1. ordered Mg0.5Zn0.5O (11-20) surface (P3m1), 8.2 Å film: DFT-PBE conduction band minimum below the vacuum level 3.2 eV
2. alpha-cadmium(II) sulfate: DFT-PBE unit-cell parameter a 6.561 Å, unit-cell parameter b 4.866 Å, cell length c 4.894 Å, ρ_calc 4.432 g/cm3, mean nearest-neighbour distance 1.625 Å, closest atom–atom distance 1.485 Å [experiment: a = 6.558, b = 4.698, c = 4.719 Å (diffraction, on the paper's own axes), density = 4.69 g/cm³ (orthorhombic, 298 K)]
3. WSSe (P-3m1), two-dimensional crystal, 1 layer: r2SCAN+D3(BJ) (remark: doubtful) ionization energy 6.0 eV
4. CsOs2O6 (I41/amd), V_O^×, 36-atom cell: DFT-PBEsol density of states within about 0.4 eV of the Fermi energy 0.547 states/eV per atom
5. Cu2SnS3 (Cc), Hg substituting for Cu (site 2 of 2), 8.33% Hg: DFT-PBE theoretical energy separation between the highest filled and lowest empty states 0.000 eV
6. In3P2Sb (P3m1): DFT (r2SCAN) theoretical energy separation between the highest filled and lowest empty states 0.000 eV
7. CoWP (Pnma): DFT-PBE unit-cell parameter a 5.786 Å, unit-cell parameter b 3.757 Å, cell length c 6.741 Å, ρ_calc 12.41 g/cm3, mean nearest-neighbour distance 2.250 Å, closest atom–atom distance 2.185 Å
8. Co2Cu2Al (110) surface (Imm2), 4.1 Å film: DFT (LDA) theoretical bandgap 0.0 eV
9. hafnium silicon selenide (P4/nmm): DFT (LDA) (remark: doubtful: it includes the strain energy of another functional's geometry) E_form -1.1 eV atom⁻¹
10. In2ScGaO6 (R3), neutral In interstitial, 40-atom cell: DFT (r2SCAN) theoretical largest energy gap near the Fermi level 1.881 eV, theoretical energy separation between the highest filled and lowest empty states 0.000 eV
11. Hf2CuZnSi4 (P-4m2): DFT-PBE density of states within about 0.4 eV of the Fermi energy 0.170 states/eV per atom
12. TlCl (Fm-3m), (001) surface, 16.3 Å film: DFT-PBE surface energy γ 0.1 J/m²
13. YSc5N6 (Cmmm): PET-MAD-S 1.6 (machine-learned potential) Hill shear modulus 155.7 GPa, VRH-averaged elastic modulus E 364.2 GPa, Voigt-Reuss-Hill Poisson ratio ν_VRH 0.169, longitudinal wave velocity of the polycrystalline aggregate 9.191 km s⁻¹, shear sound speed (polycrystalline) 5.798 km s⁻¹, Debye temperature derived from elastic moduli 832.5 K
14. C11b niobium disilicide, V_Nb^×, 27-atom cell, Si-rich: DFT-PBEsol E_form 3.1 eV
15. BiSbSe3 (010) surface (Cc), 14.9 Å film: DFT-PBEsol surface energy γ 0.2 J/m²
16. cesium hexachloroiridate (111) surface (Fm-3m), 5.8 Å film: DFT-PBEsol density of states within about 0.2 eV of the Fermi energy 0.790 states/eV per atom, spin polarisation near the Fermi level -87.63 %, maximum local spin moment 0.602 Bohr magnetons
17. orthorhombic tridymite (silicon dioxide) (C2221), (110) facet, 8.8 Å film: DFT-PBEsol (remark: doubtful: it includes the strain energy of another functional's geometry) surface energy γ 1.6 J/m² [experiment: SiO2 (amorphous): mean surface energy = 0.27 J/m² (surface enthalpy)]
18. FeB-type TiSi (Pnma), (001) surface, 7.4 Å film: DFT (r2SCAN) workfunction 4.1 eV
19. NaLiTaNbO6 (R3): DFT-PBEsol ρ_calc 5.556 g/cm3, mean nearest-neighbour distance 1.975 Å, unit-cell parameter a 5.278 Å, cell length c 14.86 Å, average distance from Nb to its 3 nearest neighbors 1.904 Å, average distance from Ta to its 3 nearest neighbors 1.900 Å
20. RuGe2 (Fm-3m), (111) surface, 10.2 Å film: DFT-PBEsol density of states within about 0.2 eV of the Fermi energy 0.646 states/eV per atom
21. RbSrAu10 (P6/mmm): SevenNet-0 (machine-learned potential) volume 23 Å3/atom
22. vacancy-ordered double perovskite Rb2TiCl6 (Fm-3m), W substituting for Ti, 1 in 4: DFT-PBE total spin moment ms of the cell 1.997 Bohr magnetons, maximum local spin moment 1.400 Bohr magnetons
23. RbKLa2Te4 (010) surface (C2/m), 4.7 Å film: DFT-PBE theoretical bandgap 2.4 eV
24. ZnCd2Hg3Te6 (P1): MACE-MPA-0 (machine-learned potential) Hill shear modulus 13.82 GPa, VRH-averaged elastic modulus E 36.67 GPa, highest Γ-point phonon frequency of the simulation cell 151.6 1/cm, enthalpy of mixing ΔH_mix from the Cm end members ZnHgTe2 and CdHgTe2 1.054 meV/atom, Voigt-Reuss-Hill Poisson ratio ν_VRH 0.327, longitudinal wave velocity of the polycrystalline aggregate 2.885 km s⁻¹